At the rVV10 level, Ti3Se2S4 (space group C2/m) (at 1 GPa) (remark: without LO-TO splitting) shows a highest-frequency Γ mode without LO–TO splitting of 344 cm-1. According to DFT (r2SCAN), Ta2ZrHfGe2 (space group I4mm) (uniaxial strain ∥ [110]: +0.5%) (remark: without LO-TO splitting) has a highest-frequency Γ mode without LO–TO splitting of 241 cm-1. According to DFT (r2SCAN), Al2Pd (space group Fm-3m) (+1.2% isotropic strain within the (001) plane) (remark: without LO-TO splitting) has a highest-frequency Γ mode without LO–TO splitting of 291 cm-1. According to SevenNet-0 (machine-learned potential), SrRhSi (space group P4/nmm) (remark: doubtful: it relaxed to a cell whose proportions differ from the given one's by over 8%; without LO-TO splitting) has a highest-frequency Γ mode without LO–TO splitting of 303 cm-1. At the hybrid DFT (HSE06) level, GaInIr2 (space group P4/mmm) (remark: without LO-TO splitting) shows a highest-frequency Γ mode without LO–TO splitting of 235 cm-1. According to MACE-MPA-0 (machine-learned potential), Al3B2P3Sb2 (space group R3m) (remark: without LO-TO splitting) has a highest-frequency Γ mode without LO–TO splitting of 552 cm-1. According to PET-MAD-S 1.6 (machine-learned potential), SrSbS2Cl (space group C2/m) (remark: without LO-TO splitting) has a highest-frequency Γ mode without LO–TO splitting of 326 cm-1. According to DFT (r2SCAN), InCdTlI2Br4 (space group C2) (remark: without LO-TO splitting) has a highest-frequency Γ mode without LO–TO splitting of 172 cm-1. At the hybrid DFT (HSE06) level, NaCl-type CrC (remark: without LO-TO splitting) shows a highest-frequency Γ mode without LO–TO splitting of 394 cm-1. At the DFT (PBEsol) level, α-Pt2Si (uniaxial strain ∥ [001]: -1%) (remark: without LO-TO splitting) shows a highest-frequency Γ mode without LO–TO splitting of 343 cm-1. According to MACE-MPA-0 (machine-learned potential), β-Sn (+0.8% isotropic strain within the (100) plane) (remark: without LO-TO splitting) has a highest-frequency Γ mode without LO–TO splitting of 109 cm-1. Experimentally, unstrained Sn (beta-Sn, body-centred tetragonal, I41/amd) has a highest zone-centre phonon of 125.1 cm⁻¹ (300 K, Raman scattering). At the DFT (r2SCAN) level, Al7P6As (space group R3m) (remark: without LO-TO splitting) shows a highest-frequency Γ mode without LO–TO splitting of 487 cm-1. At the DFT-LDA level, LiO (space group P4_2/mnm) (at 12 gigapascals) (remark: without LO-TO splitting) shows a highest-frequency Γ mode without LO–TO splitting of 914 cm-1. In the lab, LiO (P63/mmc) at ambient pressure shows a highest zone-centre phonon of 790 cm⁻¹ (powder, Raman). According to PET-OMat-S (machine-learned potential), Ca2Rh3Pd (space group R-3m) (remark: without LO-TO splitting) has a highest-frequency Γ mode without LO–TO splitting of 252 cm-1. At the DFT (PBEsol) level, RhGaS (space group Pmn21) (remark: without LO-TO splitting) shows a highest-frequency Γ mode without LO–TO splitting of 409 cm-1. According to PET-OMAD-S (machine-learned potential), Ta6Cu3Ag (space group Amm2) (remark: without LO-TO splitting) has a highest-frequency Γ mode without LO–TO splitting of 198 cm-1. At the SG4 level, HgAg2GeTe4 (space group I-4) (+0.75% isotropic strain within the (001) plane) (remark: without LO-TO splitting) shows a highest-frequency Γ mode without LO–TO splitting of 207 cm-1. According to HISS, SnTi2 (space group I4/mmm) (remark: without LO-TO splitting) has a highest-frequency Γ mode without LO–TO splitting of 294 cm-1. At the hybrid DFT (HSE06) level, Cu3Pt4 (space group R3) (remark: without LO-TO splitting) shows a highest-frequency Γ mode without LO–TO splitting of 197 cm-1. According to DFT (r2SCAN), KCsBrI (space group R3m) (uniaxial strain ∥ [0001]: -1%) (remark: without LO-TO splitting) has a highest-frequency Γ mode without LO–TO splitting of 112 cm-1. At the DFT (PBEsol) level, InGa2N2As (space group P3m1) (remark: without LO-TO splitting) shows a highest-frequency Γ mode without LO–TO splitting of 598 cm-1. According to DFT (PBEsol), L12 Ir3Ti (space group Pm-3m) (at 10 gigapascals) (remark: without LO-TO splitting) has a highest-frequency Γ mode without LO–TO splitting of 236 cm-1. According to DFT (r2SCAN), ZnCdMg2O4 (space group P-4m2) (uniaxial strain ∥ [001]: -0.5%) (remark: without LO-TO splitting) has a highest-frequency Γ mode without LO–TO splitting of 627 cm-1. At the DFT (r2SCAN) level, Sc3S (space group Cmcm) (remark: without LO-TO splitting) shows a highest-frequency Γ mode without LO–TO splitting of 286 cm-1.